Computed values

Zr3In3Al2 (P-62m)
functional: LDA (VWN)
density of states within about 0.2 eV of the Fermi energy: 0.633 states/eV per atom

PdAuZn (I4mm), +1.5% biaxial strain in the (001) plane
functional: HSE12s
calculated band gap E_g: 0.00 eV

1T-ZrSe2 (P-3m1)
functional: SCAN
calculated band gap E_g: 0.61 eV
experiment: band gap = 1.18 eV

ZrVRu2 (P4/mmm)
functional: PBEsol+SOC
net spin moment: 0.17 Bohr magnetons per atom

CdHgTl2Cl2 (P-4m2)
functional: r²SCAN
highest Gamma-point phonon wavenumber of the calculated cell: 109.8 cm^-1
energy of mixing ΔE_mix (reference states: HgTlCl and CdTlCl, both in space group P4/nmm): -3.808 meV per atom

SrCaSb2O4Cl2 (Amm2)
functional: HISS+SOC
V/N: 17.8 A^3/atom

Ca2HgF6 (Immm), +2.4% biaxial strain in the (001) plane, other dimensions held
functional: r²SCAN
lowest q = 0 optical phonon frequency ν_opt (minus sign if imaginary): 86.70 cm^-1
average electronic part of the relative permittivity: 2.508
direction-averaged n(0): 1.584

Hg3PI3 (Pm)
functional: PET-OMAD-S (machine-learned potential)
E_f: -0.29 eV atom⁻¹